Simulation summary

In experiments on AlGaO3 (alloy, R-3c), the band gap is 6.45 eV (film, XPS energy-loss onset). At the DFT (PBE) level, a N-on-O substitution (next to 3 Al and 1 Ga) in β-AlGaO$_{3}$ (doped with 8.33% nitrogen) shows a theoretical largest eigenvalue gap in the neighborhood of the Fermi level of 2.131 eV and a theoretical energy separation between the highest filled and lowest empty states of 0.382 eV.

According to PET-MAD-S 1.6 (machine-learned potential), the neutral Si vacancy (site 2 of 3) in ordered Zr$_{0.25}$Ti$_{0.75}$Si$_{0.75}$Ge$_{0.25}$ (Pm, #6) (supercell size: 32 atoms, reference: pure elements) has a formation enthalpy of 2.30 eV.